tetragonal ordered Sc0.6Ga0.4N (I4/mmm, tetragonal); DFT-PBEsol; density 5.412 g cm⁻³; mean NN distance 2.090 Å; cell parameter a 3.137 Å; c-axis length 21.48 Å; mean distance between the gallium site and the 6 closest atoms 2.163 Å
Cd5Se4Te (I-4m2); DFT (LDA); heat of formation -0.42 eV atom⁻¹
cubic TiMo3 intermetallic (Pm-3n, cubic); DFT-PBEsol; V/N 15.5 Å3/atom
tetragonal ordered Zr0.75Ti0.25O2 (I-42m, tetragonal), +2% biaxial strain in the (110) plane; SevenNet-l3i5 (machine-learned potential); V/N 11.6 Å3/atom
cubic manganese aluminum carbide Mn3AlC (Pm-3m, cubic), spins ferromagnetic; DFT-PBE; near-Fermi-level density of states (DOS, window half-width ≈ 0.4 eV) 0.795 states/eV per atom; spin polarization ratio near the Fermi energy -33.33 %; highest spin moment of any atom 1.442 μB; vs measured: Mn3AlC (perovskite type, Pm-3m): ordered moment 1.25 μB (for Mn)
hexagonal tungsten ruthenium oxide WRuO4 (P-6m2, hexagonal); DFT-PBE (remark: doubtful: it includes the strain energy of another functional's geometry); heat of formation -1.12 eV atom⁻¹
tetragonal Ta3W2Pt5 intermetallic (P4/mmm, tetragonal); DFT-PBE; V/N 16.0 Å3/atom
monoclinic K3Cr2O2F7 (C2/c, monoclinic); PBE+U; heat of formation -2.71 eV atom⁻¹
cubic zirconium nitride ZrN (F-43m, cubic), on the lattice of NbN; DFT (LDA); near-Fermi-level density of states (DOS, window half-width ≈ 0.2 eV) 0.315 states/eV per atom; mean magnitude of the group velocity on the Fermi surface 7.133 10⁵ m/s
cubic NaNbO3; vdW-DF-C09; V/N 12.4 Å3/atom; vs measured: volume 12.24 Å³/atom (diffraction)
hexagonal zirconium indium carbide Zr2InC (P63/mmc, hexagonal), on the lattice of Ti2InC; DFT-PBE; near-Fermi-level density of states (DOS, window half-width ≈ 0.2 eV) 0.326 states/eV per atom
InCu7O4 (C2/m); DFT-PBEsol; cell parameter a 6.283 Å; b 5.913 Å; c-axis length 9.129 Å; density 6.221 g cm⁻³; mean NN distance 1.877 Å; lattice angle β of the conventional cell 101.0 deg
Co2Ga (Cmmm); MACE-MPA-0 (machine-learned potential); heat of formation 0.01 eV atom⁻¹
orthorhombic iron niobium sulfide FeNbS4 (Cmmm, orthorhombic); MACE-MPA-0 (machine-learned potential); V/N 17.7 Å3/atom
monoclinic tantalum vanadium oxide Ta3VO8 (P2/m, monoclinic), -2% biaxial strain in the (001) plane; DFT-r2SCAN; net spin moment 0.25 μ_B/atom
monoclinic Ga6PAs2Sb3 (Pm, monoclinic); PET-MAD-S 1.6 (machine-learned potential); Hill-averaged shear modulus G_H 35.90 GPa; Hill Young's modulus E_H 89.12 GPa
trigonal ZrPtS2Se2 (P3m1, trigonal); DFT (LDA); heat of formation -1.07 eV atom⁻¹
B2 CsI; PBEsol+D3(BJ); V/N 42.6 Å3/atom; vs measured: volume 47.62 Å³/atom (diffraction)
gallium arsenide GaAs, -4.5% uniaxial strain along [111], other dimensions held; bond-order (force field); strain energy 20.74 meV atom⁻¹; σ (uniaxial, tension positive) -6.615 GPa
monoclinic RbKH4N2 (Pm, monoclinic), +0.75% uniaxial strain along [100]; DFT-PBEsol; electron effective mass 0.40 m_0
SbGa2BN4 (Cm), at 5 GPa; DFT-r2SCAN; near-Fermi-level density of states (DOS, window half-width ≈ 0.2 eV) 0.079 states/eV per atom
double perovskite Cs2AgAsBr6; optB88-vdW; V/N 33.7 Å3/atom
Sn2Ge5Te7 (C2/m); DFT-PBEsol; density 6.538 g cm⁻³; mean NN distance 2.948 Å; cell parameter a 18.49 Å; b 4.246 Å; c-axis length 10.43 Å; lattice angle β of the conventional cell 112.1 deg
filled skutterudite LaOs4Sb12, at 4 GPa; DFT-r2SCAN; cell parameter a 9.262 Å; density 9.868 g cm⁻³; mean NN distance 2.664 Å; shortest Os–X distance (X in the first shell) 2.613 Å; maximum first-shell Os–neighbour separation r_max 2.613 Å; relative volume change -3.321 %; vs measured: LaOs4Sb12 (filled skutterudite, Im-3) at ambient pressure: a = 9.303 Å
zirconium tin telluride ZrSnTe4, freestanding sheet; r2SCAN+D3(BJ); work function 5.45 eV
fluorite-type CoSi2 (Fm-3m, cubic), +2% biaxial strain in the (001) plane, other dimensions held; GFN1-xTB (tight binding); strain energy 11.66 meV atom⁻¹; half-trace of the in-plane stress tensor (compression negative) 6.434 GPa
ReSSe, freestanding sheet; DFT-PBE (remark: doubtful); vertical distance between the top and bottom atoms 3.213 Å; cell parameter a 3.255 Å; mean distance between the rhenium site and the 6 closest atoms 2.475 Å
alpha-Zn3P2; DFT-HSE06; calculated band-gap energy 1.17 eV; vs measured: band gap 1.5 eV
trigonal Cu2RhPt intermetallic (P3m1, trigonal); optB88-vdW; near-Fermi-level density of states (DOS, window half-width ≈ 0.2 eV) 0.997 states/eV per atom; spin polarization ratio near the Fermi energy -9.46 %; highest spin moment of any atom 0.323 μB
GaS, sheet, -1.2% biaxial strain in its plane; WC (remark: without LO-TO splitting); ω_max(Γ) 373 cm-1
cubic yttrium scandium oxide YScO3 (Pm-3m, cubic); DFT-PBE; heat of formation -3.07 eV atom⁻¹
orthorhombic BaMnPbBi intermetallic (Imm2, orthorhombic); MACE-MPA-0 (machine-learned potential) (remark: without LO-TO splitting); ω_max(Γ) 139 cm-1